Computed values

Sc3Sn (Pm-3m) was studied in HSEsol, where its volume equals 22.4 Å³/atom.
Within HSE06+D3, Hf4ZrS6Se4 (P3m1, No. 156) is found to have a volume of 24.0 Å³/atom.
Within DFT (r2SCAN), Al7P5As2 (R3m, No. 160) is found to have a volume of 21.1 Å³/atom.
MoTa2W5 (Pm, No. 6) was studied in DFT (r2SCAN), where its volume equals 16.3 Å³/atom.
Ti3Ni2AgAl15 (Cm, No. 8) was studied in SevenNet-0 (machine-learned potential), where its volume equals 15.7 Å³/atom.
Within PET-OMat-S (machine-learned potential), Zr3Pd5 (P4/mmm, No. 123) (under uniaxial strain of +2.25% in the [110] direction) is found to have a volume of 18.0 Å³/atom.
Within DFT (r2SCAN), BaTi2O5 (Pnma, No. 62) is found to have a volume of 13.8 Å³/atom. Experimentally, BaTi2O5 (C2) has a volume of 12.70 Å³/atom (293 K, diffraction).
GaBAs2 (P-4m2, No. 115) was studied in MACE-MPA-0 (machine-learned potential), where its volume equals 18.5 Å³/atom.
Ta2NiPt (Pmm2, No. 25) (under an applied pressure of 2 GPa) was studied in SOGGA11, where its volume equals 15.7 Å³/atom.
Within PET-OMAD-S (machine-learned potential), Re2AlGaSi2 (I-4m2, No. 119) is found to have a volume of 13.5 Å³/atom.
Mg2CuAlS4 (I-42m) was studied in DFT (PBEsol), where its volume equals 20.2 Å³/atom.
Ti2W3Ni (C2, No. 5) (under an applied pressure of 8 GPa) was studied in MACE-MPA-0 (machine-learned potential) (remark: doubtful), where its volume equals 15.0 Å³/atom.